Calculated properties

sinoite (Si2N2O), -1% uniaxial deformation along [100] by PBE -> volume 12.1 A^3/atom [observed: unstrained Si2N2O (Cmc21): volume = 11.70 Å³/atom (diffraction)]
ordered Hf0.5Ti0.5O2 in Pmn21, orthorhombic, shear strain of +2.25% between the [001] and [010] directions by LDA -> E(ε) − E(0) 0.333 meV atom⁻¹, τ 0.292 GPa
Hf2TaTiO8 in Pmm2, orthorhombic by PBEsol -> calculated E_gap 0.00 eV
Cr2AsBr2I in Pmm2, orthorhombic by LDA -> wavenumber of the lowest-lying optical phonon at the Brillouin zone centre (negative if imaginary) 34.75 cm^-1
Sn2GeAl5 in P3m1, trigonal by PET-MAD-S 1.6 (machine-learned potential) -> C44 9.72 GPa, νH 0.389, polycrystalline P-wave velocity 4.222 km s⁻¹, polycrystalline transverse sound velocity 1.802 km s⁻¹, θD from the mean sound velocity 215.2 K
Sc2Ru3Cu3C2 in P4mm by PBE -> E_f -0.10 eV atom⁻¹
BaSnNb2O6 in P4/mmm, on the lattice of PbSnNb2O6 by PBEsol -> average nearest-neighbor distance ⟨dNN⟩ 2.177 angstrom, average distance from the Ba site to its 12 nearest neighbors 2.859 angstrom
CsLiCu2Cl6 in I-4m2, tetragonal, under 1.5 GPa by r²SCAN -> volume 22.5 A^3/atom
Hf5ZrN6 in P-6m2, hexagonal, -2% isotropic strain within the (0001) plane by r²SCAN -> unit cell dimension a 3.079 angstrom, cell length c 16.43 angstrom, theoretical density 13.14 g/cm^3, average nearest-neighbor distance ⟨dNN⟩ 2.238 angstrom, d_min(N–first shell) 2.229 angstrom, longest N–neighbour distance in the first coordination sphere 2.271 angstrom
ordered Ge0.75Si0.25O2 in P2, monoclinic by rigid-ion Morse (force field) -> volume 9.1 A^3/atom
Sr2HfFeO6 in Fm-3m, +1.6% biaxial strain in the (001) plane, other dimensions held by r²SCAN -> average in-plane stress (σxx + σyy)/2 (tensile > 0) -0.476 GPa
B1 YS by optB88-vdW -> volume 20.9 A^3/atom [observed: volume = 20.65 Å³/atom (diffraction)]
ringwoodite (Mg2SiO4), -1.6% uniaxial deformation along [110] by PBEsol -> effective mass of electrons 0.39 m_e
RbAgO in I4/mmm, tetragonal, at the lattice parameters of CsAgO by r²SCAN -> calculated Eg (direct) 1.739 eV
Ag2CrMn3O8 in R-3m, rhombohedral by PBE+U -> unit cell dimension a 6.222 angstrom, cell length c 15.07 angstrom
CuVOTe in P4/nmm, +1% biaxial strain in the (001) plane by PBEsol -> total magnetic moment per atom 0.53 μB per atom
ordered Sn0.5Si2.5C in Cm, monoclinic, +1.5% isotropic strain within the (001) plane by r²SCAN -> volume 16.7 A^3/atom
MgZr2TiBi2 in Immm, orthorhombic, -1% isotropic strain within the (001) plane by MACE-MPA-0 (machine-learned potential) (remark: doubtful: it relaxed to a cell whose proportions differ from the given one's by over 8%) -> volume 22.5 A^3/atom
zinc-blende CdTe in F-43m, cubic by PBE -> optical anisotropy Δn (ne − no) 0.000
Cu2O in Pn-3m, cubic, +1% uniaxial deformation along [111] by PBEsol -> E(ε) − E(0) 0.072 meV atom⁻¹, tension-positive uniaxial stress 0.139 GPa
BaLaNiO4 in Cmcm by PBE+U -> unit cell dimension a 5.544 angstrom, b 12.81 angstrom, cell length c 5.592 angstrom
Fe2PtPd3Ni2 in Amm2, orthorhombic, +2.4% uniaxial deformation along [010] by PBEsol -> average DOS within approximately ±0.2 eV of the Fermi level 0.834 states/eV per atom, electron spin polarization in an energy window around EF -60.65 %, highest spin magnetic moment among all atomic sites 3.124 μB, E(ε) − E(0) 3.677 meV atom⁻¹, tension-positive uniaxial stress 3.906 GPa
ZrNbFe2 in Amm2 by BLYP -> volume 15.8 A^3/atom
Ge4N4OS in Cm, monoclinic, -1% isotropic strain within the (001) plane by HSE06@PBE -> calculated E_gap 4.17 eV
TaNbW5Mo in R3m, rhombohedral, -0.8% isotropic strain within the (0001) plane by PBEsol -> volume 15.9 A^3/atom
TaSi3C4 in P3m1, trigonal by r2SCAN+SOC (remark: doubtful: it includes the strain energy of another functional's geometry) -> E_f -0.14 eV atom⁻¹
GaAlSb2 in C2/m, +2% biaxial strain in the (001) plane by r²SCAN -> volume 23.8 A^3/atom
CdS in P63mc, hexagonal by B3LYP -> calculated Eg (direct) 2.472 eV [observed: CdS (zincblende, F-43m): band gap = 2.46 eV (298 K)]
WSSe in P3m1, trigonal by r2SCAN+rVV10 -> calculated E_gap 0.87 eV [observed: WSSe (P3m1): optical gap = 1.84 eV (film, 1 layer, photoluminescence band centre)]
half-Heusler YNiBi by PBEsol -> theoretical density 9.078 g/cm^3, average nearest-neighbor distance ⟨dNN⟩ 2.767 angstrom, unit cell dimension a 6.390 angstrom, average distance from the Ni site to its 8 nearest neighbors 2.767 angstrom [observed: a = 6.408 Å (powder XRD)]
Al2NP in P3m1, trigonal by PBEsol -> C44 48.78 GPa
Ta2Zr3MoC6 in P3m1, trigonal by LDA (remark: doubtful: it includes the strain energy of another functional's geometry) -> E_f -0.72 eV atom⁻¹